- MnTi2O6 (space group #109): r²SCAN+U maximum local magnetic moment 2.61 μB, net magnetization 0.00 T, energy advantage of parallel spin alignment over the best alternative arrangement -3.5 meV per magnetic atom
- BaSc2O4 (space group #62): r²SCAN density 5.17 g/cm^3, E_hull (compound itself excluded from the hull) 51 meV atom⁻¹, cohesive energy 6.60 eV per atom
- ZrTi3Mn4Fe4 (space group P-4m2): r²SCAN magnetic moment 1.05 μB/atom
- LuCr2Ga4 (space group I4/mmm), (211) surface: GGA-PBEsol E_vac − EF 4.35 eV
- lithium scandium oxide (space group #166): derived from the RPA on formation and cohesion (on r²SCAN's orbitals) E_form(RPA) normalised by the number of O atoms -6.47 eV
- trigonal GST225: rev-vdW-DF2 average volume per atom 30.7 Å3/atom
- Cs2AgAu (321) surface (space group #225): r²SCAN E_surf 0.18 J/m2
- MnIrPt (space group #99): r²SCAN average volume per atom 14.3 Å3/atom
- Y3BiO6 (space group #1): r²SCAN+rVV10 average volume per atom 15.4 Å3/atom
- MgTiTa2N4 (space group #51): r²SCAN bulk modulus 296 GPa
- CaSc2Ni (space group P4/nmm): r²SCAN E_form -0.09 eV per atom
- KScO2 (space group #166): r²SCAN shear modulus G 69.4 GPa, modulus of elasticity in tension 172 GPa
- alpha-arsenic: DFT-LDA bulk modulus 61 GPa; vs lab value: bulk modulus 41.2 GPa (single crystal, single-crystal X-ray diffraction in helium at room temperature)
- Co2GeS4 (space group Pmn21), double counting: following, bands: pbesol, kelvin: 600: PBEsol+DMFT at 600 K relative DMFT spectral weight of the magnetic ions at the poorer gap edge (taken as 0 for no gap or a gap set by a wide band) 59 %
- SrCuC (space group #2): r²SCAN average volume per atom 18.8 Å3/atom
- Si2B11P (001) surface (space group #8): r²SCAN (remark: may be polar) E_surf 2.78 J/m2